Task: estimate the r²SCAN result for Zr3NiAl3Ge2 (No. 189).
Answer: colour CIELAB (L*) 76, colour CIELAB (a*) 4, colour CIELAB (b*) 1 and colour CIELAB (C*) 4

Q: What does r2SCAN+rVV10 give for Na2InSbCl6 (No. 146)?
A: The distance to the next valence band is 1.07 eV.

Q: What does r²SCAN give for Cr2FePd9 (P4/mmm) (remark: metallic, and in good metals electrons carry most of the heat)?
A: The bulk over shear modulus is 2.83, the longitudinal sound speed is 4.90 km/s, the transverse sound speed is 2.40 km/s, the mean sound speed is 2.69 km/s, the Debye temperature is 328 K and the minimum lattice thermal conductivity is 0.90 W/(m K).

Task: estimate the r²SCAN result for LiCuP3O9 (P-1).
Answer: volume 12.1 Å³/atom
When it is measured, the volume is 11.98 Å³/atom (diffraction).